{"formula": "cubic BaTiO3", "sg": "Pm-3m", "xc": "PBE", "Hill-averaged shear modulus GH [GPa]": 106.4, "isotropic Young's modulus in the Voigt–Reuss–Hill (VRH) scheme [GPa]": 261.8, "elastic modulus C11 [GPa]": 279.6, "elastic modulus C12 [GPa]": 102.8, "elastic modulus C44 [GPa]": 120.4, "lab value": "Young's modulus = 120 GPa (cubic, ceramic, above Tc), C11 = 214 GPa (cubic), C12 = 140 GPa (cubic), C44 = 119 GPa (cubic); BaTiO3 (tetragonal, P4mm): shear modulus = 67 GPa (293 K, polycrystal average from single-crystal data)"}
{"formula": "In₃PAsSb", "sg": "P3m1", "xc": "SevenNet-l3i5 (machine-learned potential)", "Hill-averaged shear modulus GH [GPa]": 19.88, "isotropic Young's modulus in the Voigt–Reuss–Hill (VRH) scheme [GPa]": 51.55, "elastic modulus C11 [GPa]": 69.61, "elastic modulus C12 [GPa]": 29.03, "elastic modulus C13 [GPa]": 25.76, "elastic modulus C33 [GPa]": 80.67}
{"formula": "CuNiSe2", "sg": "P3m1", "xc": "PET-OMat-S (machine-learned potential)", "Hill-averaged shear modulus GH [GPa]": 6.36, "isotropic Young's modulus in the Voigt–Reuss–Hill (VRH) scheme [GPa]": 18.55, "elastic modulus C11 [GPa]": 76.59, "elastic modulus C12 [GPa]": 65.78, "elastic modulus C13 [GPa]": 69.66, "elastic modulus C33 [GPa]": 106.9}
{"formula": "Mn₅Pt₃Ni₂", "sg": "P4/mmm", "xc": "PET-OMat-S (machine-learned potential)", "Hill-averaged shear modulus GH [GPa]": 61.17, "isotropic Young's modulus in the Voigt–Reuss–Hill (VRH) scheme [GPa]": 161.2, "elastic modulus C11 [GPa]": 216.7, "elastic modulus C12 [GPa]": 80.85, "elastic modulus C13 [GPa]": 136.5, "elastic modulus C33 [GPa]": 193.0}
{"formula": "carbon (C)", "sg": "Fd3̄m", "xc": "PET-OMat-S (machine-learned potential)", "Hill-averaged shear modulus GH [GPa]": 493.2, "isotropic Young's modulus in the Voigt–Reuss–Hill (VRH) scheme [GPa]": 1066, "elastic modulus C11 [GPa]": 1000, "elastic modulus C12 [GPa]": 136.3, "elastic modulus C44 [GPa]": 538.9, "Voigt-Reuss-Hill Poisson ratio ν_VRH": 0.081, "lab value": "shear modulus = 534 GPa, Young's modulus = 1180 GPa (diamond, polycrystal, CVD diamond), C11 = 1078 GPa (diamond, resonant ultrasound spectroscopy), C12 = 125 GPa (diamond, 300 K), C44 = 576 GPa (diamond, 300 K), Poisson's ratio = 0.07 (diamond, CVD)"}
{"formula": "Ba₂Sc₂CAs₂", "sg": "P6̄m2", "xc": "SevenNet-l3i5 (machine-learned potential)", "Hill-averaged shear modulus GH [GPa]": 17.90, "isotropic Young's modulus in the Voigt–Reuss–Hill (VRH) scheme [GPa]": 48.39, "elastic modulus C11 [GPa]": 71.87, "elastic modulus C12 [GPa]": 49.55, "elastic modulus C13 [GPa]": 31.99, "elastic modulus C33 [GPa]": 123.3}
{"formula": "Ta2MoN3", "sg": "P-6", "xc": "PET-OMat-S (machine-learned potential)", "Hill-averaged shear modulus GH [GPa]": 144.1, "isotropic Young's modulus in the Voigt–Reuss–Hill (VRH) scheme [GPa]": 373.7, "elastic modulus C11 [GPa]": 469.6, "elastic modulus C12 [GPa]": 247.7, "elastic modulus C13 [GPa]": 184.0, "elastic modulus C33 [GPa]": 587.9}
{"formula": "Sr₄SbNbS₈", "sg": "C2/m", "xc": "PET-OMat-S (machine-learned potential)", "Hill-averaged shear modulus GH [GPa]": 19.49, "isotropic Young's modulus in the Voigt–Reuss–Hill (VRH) scheme [GPa]": 51.62}
{"formula": "ordered Cd₀.₅Hg₀.₅S₀.₇₅Te₀.₂₅", "sg": "P3m1", "xc": "PBE", "remark": "doubtful", "Hill-averaged shear modulus GH [GPa]": 11.94, "isotropic Young's modulus in the Voigt–Reuss–Hill (VRH) scheme [GPa]": 32.92, "elastic modulus C11 [GPa]": 60.32, "elastic modulus C12 [GPa]": 43.80, "elastic modulus C13 [GPa]": 30.40, "elastic modulus C33 [GPa]": 77.62}
{"formula": "HgZn3S3Se", "sg": "P3m1", "xc": "Stillinger-Weber (force field)", "Hill-averaged shear modulus GH [GPa]": 30.14, "isotropic Young's modulus in the Voigt–Reuss–Hill (VRH) scheme [GPa]": 80.56, "elastic modulus C11 [GPa]": 120.8, "elastic modulus C12 [GPa]": 61.18, "elastic modulus C13 [GPa]": 59.87, "elastic modulus C33 [GPa]": 136.1}
{"formula": "copper(I) oxide (Cu₂O)", "sg": "Pn3̄m", "xc": "PBEsol", "remark": "doubtful", "Hill-averaged shear modulus GH [GPa]": 4.35, "isotropic Young's modulus in the Voigt–Reuss–Hill (VRH) scheme [GPa]": 12.92, "elastic modulus C11 [GPa]": 153.7, "elastic modulus C12 [GPa]": 137.3, "elastic modulus C44 [GPa]": 2.77, "Voigt-Reuss-Hill Poisson ratio ν_VRH": 0.485, "lab value": "shear modulus = 10.35 GPa (Cu2O type, Hill average from single-crystal elastic constants, ultrasonic pulse), Young's modulus = 30.1 GPa, C11 = 121 GPa (cuprite, simple cubic, quoted earlier experiment), C12 = 105 GPa, C44 = 10.9 GPa (cubic), Poisson's ratio = 0.454 (single crystal, ultrasonic)"}
{"formula": "Zn₂PCl", "sg": "P3m1", "xc": "SevenNet-l3i5+D3(BJ) (machine-learned potential)", "Hill-averaged shear modulus GH [GPa]": 10.80, "isotropic Young's modulus in the Voigt–Reuss–Hill (VRH) scheme [GPa]": 29.29, "elastic modulus C11 [GPa]": 83.07, "elastic modulus C12 [GPa]": 45.14, "elastic modulus C13 [GPa]": 14.17, "elastic modulus C33 [GPa]": 35.80}
{"formula": "B2 AgMg", "sg": "Pm-3m", "xc": "SevenNet-0 (machine-learned potential)", "Hill-averaged shear modulus GH [GPa]": 11.91, "isotropic Young's modulus in the Voigt–Reuss–Hill (VRH) scheme [GPa]": 33.47, "elastic modulus C11 [GPa]": 62.84, "elastic modulus C12 [GPa]": 57.22, "elastic modulus C44 [GPa]": 27.65, "Voigt-Reuss-Hill Poisson ratio ν_VRH": 0.406, "lab value": "C11 = 84 GPa (B2, single crystal, 298 K), C12 = 56 GPa (B2, single crystal, 298 K), C44 = 48 GPa (B2, single crystal, 298 K)"}
{"formula": "ordered LiTa₀.₅Nb₀.₅O₃", "sg": "R3̄", "xc": "MACE-MPA-0 (machine-learned potential)", "Hill-averaged shear modulus GH [GPa]": 95.42, "isotropic Young's modulus in the Voigt–Reuss–Hill (VRH) scheme [GPa]": 233.7, "elastic modulus C11 [GPa]": 266.2, "elastic modulus C12 [GPa]": 56.11, "elastic modulus C13 [GPa]": 94.57, "elastic modulus C33 [GPa]": 250.2}
{"formula": "Pt₆GeSi₂", "sg": "P6̄2m", "xc": "PET-OMAD-S (machine-learned potential)", "Hill-averaged shear modulus GH [GPa]": 26.30, "isotropic Young's modulus in the Voigt–Reuss–Hill (VRH) scheme [GPa]": 75.74, "elastic modulus C11 [GPa]": 234.5, "elastic modulus C12 [GPa]": 224.1, "elastic modulus C13 [GPa]": 188.4, "elastic modulus C33 [GPa]": 229.5}
{"formula": "SiC7", "sg": "P-43m", "xc": "LDA", "Hill-averaged shear modulus GH [GPa]": 365.9, "isotropic Young's modulus in the Voigt–Reuss–Hill (VRH) scheme [GPa]": 821.1, "elastic modulus C11 [GPa]": 765.9, "elastic modulus C12 [GPa]": 160.0, "elastic modulus C44 [GPa]": 415.1}